ScGd$_{3}$O$_{6}$ in No. 206 by r²SCAN → largest local moment 6.85 μB, μ$_{0M}$ 0.00 T, energy gain of the FM state over the most stable alternative spin configuration -5.2 meV per magnetic atom
InAs by r²SCAN → electronic contribution to the dielectric constant from r2SCAN 13.79 [lab value: electronic permittivity 12.25 (cubic)]
antiperovskite InNi$_{3}$N by r²SCAN → cell volume per atom 11.3 Å³ per atom
VNaO$_{2}$F$_{2}$ in No. 4 by r²SCAN → cell volume per atom 12.6 Å³ per atom [lab value: volume 12.96 Å³/atom (diffraction)]
Ba3SrMg2Si4O14 in Cm by r²SCAN → formation energy per atom -3.23 eV per atom
ZnCu$_{2}$GeTe$_{2}$S$_{2}$ in No. 5, (31$\bar{1}$) surface by r²SCAN+rVV10 (remark: may be polar) → surface energy per unit area 0.58 J m-2
La4InSb2 in I-42d by r²SCAN+rVV10 → bulk modulus K 53 GPa
GaAuTe$_{2}$ in No. 122, nonmagnetic calculation by r²SCAN+rVV10 → theoretical density 7.33 g/cm^3, cohesive energy of the solid 3.19 eV per atom, density of states at the Fermi level 0.002 per eV per atom
Ni$_{15}$Mn$_{4}$Sb in No. 123, (001) surface by r²SCAN → *H$_{2}$O adsorption energy ΔE from r2SCAN -0.53 eV, *NH$_{3}$ adsorption energy ΔE from r2SCAN -0.76 eV, r²SCAN relative adsorption energy ΔΔE_ads(H$_{2}$O − NH$_{3}$) 0.226 eV
ilmenite CdSnO3 in R-3, (0001) surface by r²SCAN → electron affinity at the semilocal level 4.57 eV, semi-local DFT ionization potential (IP) 6.41 eV
AcNaS$_{2}$ in No. 166 by r²SCAN → theoretical density 4.75 g/cm^3, energy above the convex hull of competing phases 8 meV per atom, cohesive energy of the solid 4.73 eV per atom
Mo$_{15}$Se$_{19}$ in No. 176 by r²SCAN → formation energy per atom -0.58 eV per atom